Simulation summary

TiZn [#65]
functional: optB88-vdW
average volume per atom: 15.4 Å³/atom

Na$_{4}$H$_{2}$ClBr [#10], 6 GPa
functional: DFT (PBEsol)
average volume per atom: 16.1 Å³/atom

Hf$_{2}$TiTe$_{6}$ [#164], -1% (0001) biaxial strain
functional: HSE06+D3(BJ)
average volume per atom: 26.4 Å³/atom

ordered Sn$_{0.25}$Ge$_{0.125}$Si$_{0.625}$ [#6]
functional: HISS
average volume per atom: 23.4 Å³/atom

SrSiSO$_{6}$ [#149]
functional: BEEF-vdW
average volume per atom: 11.4 Å³/atom

Mg2SiO4 [Cmc21], at 15 GPa
functional: DFT (PBEsol)
average volume per atom: 8.1 Å³/atom
expt.: Mg2SiO4 (Pnma) at ambient pressure: volume 10.34 Å³/atom (diffraction)

ordered Hg$_{0.2}$Zn$_{0.8}$Te [#160], 1 GPa
functional: Stillinger-Weber (force field)
average volume per atom: 28.8 Å³/atom

TlCu$_{4}$S$_{3}$ [#123]
functional: DFT (PBEsol)
average volume per atom: 16.7 Å³/atom

ZrHf2CN2 [Imm2]
functional: DFT (r2SCAN)
average volume per atom: 12.1 Å³/atom

ordered AlP$_{0.6}$As$_{0.4}$ [#160], -1.2% (0001) biaxial strain
functional: DFT (PBEsol)
average volume per atom: 21.0 Å³/atom

NiCu5 [P2/m]
functional: DFT (PBEsol)
average volume per atom: 11.1 Å³/atom

Al$_{4}$PAs$_{2}$Sb [#82]
functional: DFT (r2SCAN)
average volume per atom: 23.8 Å³/atom

HfFe$_{5}$ [#216], 7.5 GPa
functional: DFT (LDA)
average volume per atom: 11.5 Å³/atom

Cd$_{2}$AgZn [#6]
functional: DFT (r2SCAN)
average volume per atom: 18.4 Å³/atom

CsLaHgBr$_{6}$ [#149], 1 GPa
functional: DFT (r2SCAN)
average volume per atom: 39.3 Å³/atom

La$_{2}$CoNiO$_{6}$ [#148]
functional: r2SCAN+rVV10
average volume per atom: 11.2 Å³/atom

pyrite-type platinum diphosphide [#205]
functional: DFT (r2SCAN)
average volume per atom: 15.6 Å³/atom
expt.: volume 15.40 Å³/atom (diffraction)

Pb$_{3}$S$_{2}$Te [#164]
functional: PET-MAD-S 1.6 (machine-learned potential)
average volume per atom: 29.4 Å³/atom

Al3Zr [P4/mmm]
functional: DFT (r2SCAN)
average volume per atom: 17.8 Å³/atom
expt.: Al3Zr (I4/mmm): volume 17.26 Å³/atom (diffraction)

In2Ga3As3Sb2 [R3m]
functional: DFT (PBEsol)
average volume per atom: 27.2 Å³/atom

T′-phase lanthanum cuprate, -1.5% (100) biaxial strain
functional: DFT (r2SCAN)
average volume per atom: 14.1 Å³/atom
expt.: unstrained La2CuO4 (Cmce): volume 13.63 Å³/atom (diffraction)

Li$_{2}$AgAsS$_{4}$ [#121]
functional: DFT (PBEsol)
average volume per atom: 20.3 Å³/atom

AgCuAl [Fmmm]
functional: r2SCAN+rVV10
average volume per atom: 15.2 Å³/atom

La2In2Se5S [Cm]
functional: rVV10
average volume per atom: 30.8 Å³/atom